DFT results

| Compound | Space group | Method | Result | expt. |
|---|---|---|---|---|
| WNbCSn | P-6m2 | PBEsol | density of states within about 0.2 eV of the Fermi level 0.650 states/eV per atom; shear modulus (Hill average) 66.07 GPa; Young's modulus (Hill average) 177.8 GPa; elastic constant C11 279.8 GPa; elastic constant C12 142.9 GPa; elastic constant C13 147.3 GPa | - |
| Zr2S2SeTe | P3m1 | BEEF-vdW | formation energy -1.35 eV/atom | - |
| HfTiMo6 intermetallic | Cmmm | PBEsol+DMFT | largest lasting moment of a d shell in the paramagnet 0.079 μB; largest instantaneous moment of a d shell 1.757 μB; mass enhancement of the quasiparticles 1.099 | - |
| V4Ni intermetallic | C2/m | r²SCAN | lattice constant a 11.99 Å; lattice constant b 4.282 Å; lattice constant c 2.464 Å; density 6.938 g/cm³; mean distance to the nearest neighbour 2.450 Å; β of the conventional cell 96.84 ° | - |
| L12 Fe3Ge | - | mBEEF | magnetic moment 1.89 μB/atom | net moment = 1.65 μB/atom (by magnetisation measurements) |
| BaTiPb2O6 (barium titanium lead oxide) | P4mm | PBEsol | hole mass (harmonic mean over directions) 1.629 m_e | - |
| Ca4Sn2TeSe5 | C2/m | r²SCAN | lattice constant a 22.32 Å; lattice constant b 4.278 Å; lattice constant c 7.428 Å; density 4.568 g/cm³; mean distance to the nearest neighbour 2.983 Å; β of the conventional cell 109.4 ° | - |
| Cs2NaIrCl6 (cesium sodium iridium chloride) | Fm-3m | LDA | electron effective mass 0.61 m_e | - |